With r²SCAN, we obtain for Li2CO3 (P42mc) a theoretical min. direct gap of 5.70 eV. As measured, Li2CO3 (C2/c) has an optical gap of 7.5 eV (roughly, between 7.1 and 7.6 eV by the onset's assumed shape, at 295 K, by reflection electron energy loss spectroscopy).

With GGA-PBE, we obtain for orthorhombic Fe2NiB (Pnma, orthorhombic) a magnetization M of 1.07 μB/atom.

Calculations on orthorhombic Pb2TiTcO6 (Amm2, orthorhombic) with r2SCAN+U yield a density ρ of 8.64 g cm⁻³ and an energy above the convex hull of competing phases of 8 meV per atom.

With r²SCAN, we obtain for Tl2PdF4 (I4/mmm) a magnetization M of 0.00 μB/atom.

With r2SCAN+U, we obtain for MnRuO4 (I41md) (remark: the magnetic order is undecided) a maximum magnetic moment on an individual atom of 2.69 μB and a μ_0M_s of 0.00 T.

Calculations on orthorhombic CsTaWO6 (Imma, orthorhombic) with GGA-PBE yield a volume of 16.0 Å³/atom.

With GGA-PBE, we obtain for transjordanite (dinickel phosphide) a magnetization M of 0.00 μB/atom.

Calculations on monoclinic SiH3Cl (chlorosilane) (P21/c, monoclinic) with r2SCAN+D4 yield a density ρ of 1.36 g cm⁻³ and an energy above the convex hull of competing phases of -6 meV per atom.

With r²SCAN, we obtain for cubic ZrCo4Cu (F-43m, cubic) a density ρ of 8.49 g cm⁻³, an energy above the convex hull of competing phases of 55 meV per atom, a crystal binding energy relative to isolated atoms of 4.85 eV per atom and a Fermi-level density of states of 1.02 per eV per atom.

Calculations on hexagonal Eu3Pt3SiP2 (P-6m2, hexagonal) with r²SCAN yield a formation energy per atom of -1.24 eV per atom.

Calculations on monoclinic Pr2NiTiO6 (P21/c, monoclinic) with r²SCAN yield a density ρ of 6.71 g cm⁻³ and an energy above the convex hull of competing phases of -32 meV per atom.

Calculations on Cu2IO6 (P42/mnm) with r²SCAN yield a volume of 10.5 Å³/atom.

With r²SCAN, we obtain for SrFeSi (P4/nmm) a maximum magnetic moment on an individual atom of 2.43 μB, a μ_0M_s of 0.00 T, a modulus of the electron spin polarization P(EF) of 0.0 % and an energy of the lowest non-ferromagnetic order relative to the ferromagnetic state of -45 meV per magnetic atom.

With GGA-PBE, we obtain for Ti4O5 (I4/m) (compare: mixture) a DFT-PBE atomic volume of 10.19 Å³/atom and a formation energy (DFT-PBE) of -2.697 eV per atom.

Calculations on CaLa2MgAl2 (C2/m) with r²SCAN yield a density ρ of 3.92 g cm⁻³, an energy above the convex hull of competing phases of 65 meV per atom, a crystal binding energy relative to isolated atoms of 3.42 eV per atom and a Fermi-level density of states of 0.77 per eV per atom.

Calculations on tetragonal LiPtSi (P4/nmm, tetragonal) with GGA-PBE yield a density ρ of 7.36 g cm⁻³, an energy above the convex hull of competing phases of 119 meV per atom, a crystal binding energy relative to isolated atoms of 4.46 eV per atom and a Fermi-level density of states of 0.33 per eV per atom.

With HSE06, we obtain for tetragonal PtBr4 (platinum tetrabromide) (I41/a, tetragonal) a theoretical min. direct gap of 2.11 eV.

Calculations on orthorhombic Fe2O3 (iron sesquioxide) (Pnnm, orthorhombic) with r2SCAN+U yield a density ρ of 4.09 g cm⁻³ and an energy above the convex hull of competing phases of 120 meV per atom. In the lab, Fe2O3 (hexagonal, R-3c) shows a density of 5.24 g/cm³.

With r2SCAN+D4, we obtain for orthorhombic WSb2O6 (Fmm2, orthorhombic) (gap: HSE06, wavelength: 589, thickness: 500) a theoretical Kane energy EP of the lowest direct interband transition of 0.03 eV.

With HSE06, we obtain for alpha-BFO a magnetization M of 0.00 μB/atom. As measured, BiFeO3 (perovskite) has a saturation moment per atom of 0.01 μB (in a saturating field, 5 K, weak ferromagnetism of canted antiferromagnet, epitaxial film, SQUID magnetometry).

Calculations on tetragonal OsHg (P4/mmm, tetragonal) with r²SCAN yield a density ρ of 18.68 g cm⁻³, an energy above the convex hull of competing phases of 1148 meV per atom, a crystal binding energy relative to isolated atoms of 3.14 eV per atom and a Fermi-level density of states of 0.54 per eV per atom.

With vdW-DF3-opt2, we obtain for InSe (C2/m) a formation energy per atom of -0.43 eV per atom. Experimentally, InSe (phase not stated) has a formation enthalpy of -118 kJ/mol (powder, 298.15 K, uncertainty 13 kJ/mol, auxiliary data not documented, oxygen combustion calorimetry).

Calculations on ZrIrGa2 (Cmcm) with r²SCAN yield a theoretical band gap Eg of 0.00 eV.

With GGA-PBE, we obtain for orthorhombic Cs4RbGdTe4 (I222, orthorhombic) a volume of 57.9 Å³/atom.

Calculations on ZnPdTeO6 (P312) with r²SCAN yield a volume of 11.2 Å³/atom.

With r²SCAN, we obtain for monoclinic CoAs2 (cobalt diarsenide) (P21/c, monoclinic) a magnetization M of 0.00 μB/atom.

Calculations on monoclinic Eu2O2(SO4) (europium oxysulfate) (C2/c, monoclinic) with GGA-PBE yield a formation energy per atom of -2.33 eV per atom.

Calculations on BaLaNiO4 (P4/mmm) with r²SCAN (remark: the magnetic order is undecided) yield a magnetization M of 0.03 μB/atom.

With r2SCAN+rVV10, we obtain for Mn5Fe2S8 (Pm) a volume of 21.0 Å³/atom.

Calculations on cubic Dy3HgC (Pm-3m, cubic) with r2SCAN+rVV10 (remark: 4f moments left out) yield a maximum magnetic moment on an individual atom of 0.15 μB, a μ_0M_s of 0.09 T, a modulus of the electron spin polarization P(EF) of 68 % and an energy of the lowest non-ferromagnetic order relative to the ferromagnetic state of 31 meV per magnetic atom.

Calculations on Th4N4Se3 (Amm2) with G0W0 from r2SCAN yield a smallest direct quasiparticle gap from G0W0 on top of r2SCAN of 2.42 eV and an energy of the minimum direct gap above Eg in r²SCAN-based G₀W₀ of 0.26 eV.

Calculations on LiBC2 (Cmmm) with r²SCAN yield a magnetization M of 0.00 μB/atom.